Simulation summary

| compound | symmetry | case | expt. | functional | result |
|---|---|---|---|---|---|
| GeTiO$_{3}$ | P4mm | using the GeZrO$_{3}$ cell parameters | - | r²SCAN | median energy of the optical transitions 6.278 eV |
| eriochalcite (H$_{4}$CuO$_{2}$Cl$_{2}$) | - | - | - | r²SCAN+SOC | net magnetic moment 0.11 μB/atom |
| Sc5In2N7 | C2/m | C2/m order with 48% unlike pairs | - | vdW-DF-cx | energy relative to the C2/m order with 38% unlike pairs 7.133 meV/atom |
| MgAu5P | P4/mmm | - | - | optB86b-vdW | density of states within about 0.2 eV of the Fermi level 0.338 states/eV per atom |
| La$_{2}$Ga$_{2}$In$_{2}$O | I4/mmm | - | - | HSE06 | theoretical band gap 0.00 eV |
| MoW$_{3}$SSe$_{7}$ | P3m1 | - | - | r²SCAN+D3(BJ) | density 8.451 g/cm³; mean distance to the nearest neighbour 2.509 Å; lattice constant a 3.283 Å; lattice constant c 25.95 Å; mean distance from the Mo site to its 6 nearest neighbours 2.522 Å |
| SnBr$_{2}$ | Pnma | uniaxial strain ∥ [001]: -3% | - | r²SCAN+rVV10 | volume 31.0 Å³/atom |
| HfTa$_{3}$Nb$_{3}$C$_{7}$ | R3m | - | - | SevenNet-0 (machine-learned potential) | volume 11.5 Å³/atom |
| SrPdS$_{2}$O | Cmcm | - | - | r²SCAN+rVV10 | formation energy -1.21 eV/atom |
| NaAlSe2 | I-42d | - | NaAlSe2 (C2/c): volume 24.88 Å³/atom (diffraction) | HSE06 | volume 26.4 Å³/atom |
| MoSbF$_{6}$ | R-3 | - | - | r²SCAN | density 4.455 g/cm³; mean distance to the nearest neighbour 2.078 Å; lattice constant a 5.298 Å; lattice constant c 15.26 Å; mean distance from the Sb site to its 6 nearest neighbours 2.195 Å |
| C$_{8}$H$_{12}$N$_{4}$ | P-1 | - | - | SCAN0 | theoretical band gap 5.86 eV |